La3Ru in Cmcm by DFT (r2SCAN) => R(450 nm) 55 %, R(550 nm) 58 %, R(633 nm) 57 %, R(650 nm) 56 %
YCo2B6 in Immm by DFT (r2SCAN) => elastic stiffness C44 177 GPa, elastic stiffness C55 138 GPa, elastic stiffness C66 169 GPa
LaZnIn2 in Cmcm by DFT (r2SCAN) => interband part of Im ε(ω) at a photon energy of 3 eV 18, interband part of Im ε(ω) at a photon energy of 5 eV 5.9
CsMnSeBr6 in P1 by r²SCAN+U+rVV10 => calculated lowest direct bandgap 0.69 eV
CsUS3 in P63/mmc by hybrid DFT (HSE06) => calculated lowest direct bandgap 1.80 eV
Ra3Am2O7 in I4/mmm by DFT (r2SCAN) => net magnetic moment μ 0.00 μ_B/atom
Mg2AuGa3 in Pmm2 by DFT (r2SCAN) => R(450 nm) 72 %, R(550 nm) 76 %, R(633 nm) 75 %, R(650 nm) 75 %
MgAg6Ga in P4/mmm by DFT (r2SCAN) => first-neighbor distance r(Ag–Ag) 2.88 angstrom, nearest-neighbour bond length d(Ag–Ga) 2.88 angstrom, nearest-neighbour bond length d(Mg–Ag) 2.90 angstrom
RbAuH3 in I4/mmm by r²SCAN shifted to the HSE06 gap => static index of refraction (electronic only) 2.16, high-frequency dielectric constant ε∞ 4.68, refractive index at 589 nm 2.34, static electronic birefringence 0.214, 589 nm birefringence 0.327, Abbe no. 7.6
La2Cu2O2SeS in P4mm by DFT (r2SCAN) => me* in the ab plane 0.45 m_0, electron effective mass along c 4.1 m_0
Ca3HfZr2As6 in C2/m by DFT (r2SCAN) (remark: metallic, and in good metals electrons carry most of the heat) => ratio of bulk modulus to shear modulus 1.47, longitudinal wave velocity 5.13 km/s, transverse sound velocity 3.06 km/s, average speed of sound 3.39 km/s, θ_Debye 355 K, minimum lattice thermal conductivity 0.77 W m⁻¹ K⁻¹
La3Zn2Al in P-3m1 by DFT (r2SCAN) => interband part of Im ε(ω) at a photon energy of 3 eV 9.1, interband part of Im ε(ω) at a photon energy of 5 eV 5.3
CaZnOS in P6_3mc by DFT (r2SCAN) => hole effective mass mh* in the (001) plane 0.77 m_0, mh* along c 2.7 m_0
Ti4CuAlN2 in P-6m2 by DFT (r2SCAN) => λ_dip (reflectance) 630 nm, R at the reflectance dip 46 %
Ce6Mg23Ge in Fm-3m by DFT (r2SCAN) => bare Drude plasma energy 2.02 eV, position of the lowest plasmon resonance 11.20 eV, localized surface plasmon resonance quality factor −ε1/ε2 at 633 nm 0.39, solar absorptance at zero transmittance 34 %, visible light transmittance of a 10 nm film 24 %, avg. Im ε_inter for λ from 800 to 2500 nm 54
VCr2Mn3 in P4/mmm by DFT (r2SCAN) => cell volume per atom 13.9 Å3/atom
CdInPS in R3m by r²SCAN + spin-orbit coupling => valence-band spin splitting Δv 0.00 meV, conduction band spin-splitting energy 0.00 meV
Sr2WO5 in Cmcm by r²SCAN shifted to the HSE06 gap => static index of refraction (electronic only) 1.94, high-frequency dielectric constant ε∞ 3.77, refractive index at 589 nm 2.00, static electronic birefringence 0.024, 589 nm birefringence 0.017, Abbe no. 24
fergusonite YNbO4 in C2/c by hybrid DFT (HSE06) => calculated band gap 5.24 eV; vs measured: band gap = 4.55 eV (monoclinic fergusonite, powder, UV-vis diffuse reflectance)
Sc4Ag3Zn in P4/mmm by DFT (r2SCAN) => EFG tensor eigenvalue Vzz for Zn 0.47 ×10²¹ V/m², asymmetry parameter of the electric field gradient at Zn 0.00, Zn quadrupolar coupling constant CQ (absolute value) 1.37 MHz, highest ν_NQR(Zn) 0.412 MHz
K2PuPd3H12 in R-3m by DFT (r2SCAN) => K 3p orbital occupancy per atom 6.0, centre of gravity of the occupied K 3p states with respect to the Fermi energy -14.93 eV, Pu 6d orbital occupancy per atom 2.3, centre of gravity of the occupied Pu 6d states with respect to the Fermi energy -4.36 eV, Pu 5f orbital occupancy per atom 5.3, centre of gravity of the occupied Pu 5f states with respect to the Fermi energy -1.16 eV
ErTi2Ga4 in I4/mmm by DFT (r2SCAN) => PDOS(EF) of erbium 5d orbitals per eV per atom of Er 0.44, PDOS(EF) of titanium 3d orbitals per eV per atom of Ti 1.06, PDOS(EF) of gallium 4s orbitals per eV per atom of Ga 0.017, PDOS(EF) of gallium 4p orbitals per eV per atom of Ga 0.19
CaGe3Se4 in Pm by r²SCAN + spin-orbit coupling => valence-band spin splitting Δv 5 meV, linear-in-k valence-band spin-splitting parameter 0.32 eV Å, conduction band spin-splitting energy 32 meV, conduction-band spin-splitting coefficient α 0.44 eV Å
FrInTe in Cmcm by r²SCAN+rVV10 => In 5s orbital occupancy per atom 1.3, centre of gravity of the occupied In 5s states with respect to the Fermi energy -5.40 eV, In 5p orbital occupancy per atom 1.8, Te 5s orbital occupancy per atom 1.8, centre of gravity of the occupied Te 5s states with respect to the Fermi energy -11.24 eV, Te 5p orbital occupancy per atom 4.8